Computed values

L12 Cu3Ag in Pm-3m, -2% biaxial strain in the (001) plane by PBEsol => near-Fermi-level density of states (DOS, window half-width ≈ 0.2 eV) 0.274 states/eV per atom, strain energy E_s 6.529 meV per atom, mean biaxial stress (tension positive) -3.600 GPa
Bi₂GaInSe₆ in P6̄m2 by MACE-MPA-0 (machine-learned potential) => Hill shear modulus 9.08 GPa, isotropic Young's modulus in the Voigt–Reuss–Hill (VRH) scheme 25.61 GPa, elastic modulus C11 57.21 GPa, elastic modulus C12 51.99 GPa, elastic modulus C13 35.89 GPa, elastic modulus C33 68.05 GPa
Cd₂ZnSe₃ in I4̄m2 by PBE => mean atomic volume 27.6 Å³/atom
ZnCdSn2O6 in R3 by MACE-MPA-0 (machine-learned potential) => mean atomic volume 12.7 Å³/atom
MgZnCd₂O₄ in Cmc2₁, ε_biax = -3.6% in the (010) plane, all other strains zero by r2SCAN => mean biaxial stress (tension positive) -10.28 GPa
NdFeNi4 in P-6m2, -1.2% uniaxial strain along [0001] by PBEsol => mean atomic volume 13.4 Å³/atom
KScTi₂O₆ in I4̄2m by r2SCAN => average electron effective mass 1.34 m_0
Mg3Al2N4 in C2/c, +2.4% uniaxial strain along [100], other dimensions held by PBEsol => average electron effective mass 0.26 m_0
RuCo₂Ni₂Si₁₀ in R3̄m, +1% (0001) biaxial strain by SevenNet-0 (machine-learned potential) => mean atomic volume 13.6 Å³/atom
Ni₂GaAs in Pmc2₁, sheared by +4.5% between the [010] and [001] axes by PBE => near-Fermi-level density of states (DOS, window half-width ≈ 0.2 eV) 0.378 states/eV per atom, strain energy E_s 7.907 meV per atom, shear stress 4.075 GPa
anatase titanium dioxide in I4₁/amd, -0.5% (110) biaxial strain by Buckingham (force field) => mean atomic volume 11.3 Å³/atom; vs experimental value: unstrained TiO2 (I41/amd): volume 11.17 Å³/atom (diffraction)
ordered Ge₀.₂₅Si₀.₇₅ in Cm, uniaxial strain ∥ [100]: +1.5%, transverse dimensions constant by PBEsol => average electron effective mass 0.27 m_0
TaWC₂ in P4/mmm, +1.2% (001) biaxial strain by PBEsol => lowest optical-branch frequency at the BZ center (negative for an imaginary mode) 111.6 cm^-1
Na3As-type sodium antimonide by HSE03 => calculated energy gap 0.91 eV; vs experimental value: band gap 1.1 eV (hexagonal, n-type photocathode)
Al₂InGaO₆ in R3, +1% (0001) biaxial strain by PBE => average electron effective mass 0.29 m_0
HfZrGeSnO₈ in I4̄ by HSE06@PBE => calculated energy gap 5.04 eV